Computed values

Crystal, Space group, Functional, V/N [A^3/atom], experimental value
BiInO3, R3c, DFT-PBEsol, 14, BiInO3 (Pna21): volume 13.99 Å³/atom (diffraction)
GeSnSSe, R-3m, PET-MAD-S 1.6 (machine-learned potential), 24, -
Pt2Mo-type VNi2, Immm, DFT-PBEsol, 11, volume 11.57 Å³/atom (diffraction)
RuCrVTa, P4mm, DFT (r2SCAN), 14, -